First-principles data

1. Cd3Hg5S6Se2 [P3m1]: HLE17 CBM effective mass 0.08 mₑ
2. Ga3In2BP6 [Pmm2, #25]: r2SCAN lowest Γ-point phonon frequency excluding acoustic modes (imaginary reported as negative) 52.28 1/cm
3. CdSe [P42/mnm, #136]: r2SCAN (remark: doubtful) phonon thermal conductivity κ_ph in the plane normal to c at 300 K 2.502 W/mK; vs observed: CdSe (hexagonal, point group 6mm, P63mc): thermal conductivity = 6.2 W/(m K) (single crystal, in the basal plane, 293 K)
4. Al2CuPd [P4/mmm, #123]: PET-OMAD-S (machine-learned potential) bulk modulus B 136 GPa
5. Ni2Ge [P63/mmc, #194], (11-20)-plane biaxial strain: -1%: HSE06 lowest Γ-point phonon frequency excluding acoustic modes (imaginary reported as negative) 96.19 1/cm
6. GaPOS3 [P1, #1]: HSE06 mean atomic volume 21 Å³ per atom
7. MgGeO3 ilmenite, (10-10)-plane biaxial strain: +3%: rigid-ion Morse (force field) mean atomic volume 10 Å³ per atom; vs observed: unstrained MgGeO3 (R-3): volume = 9.67 Å³/atom (diffraction)
8. KHI2 [R-3m, #166]: PBEsol static ε_r 8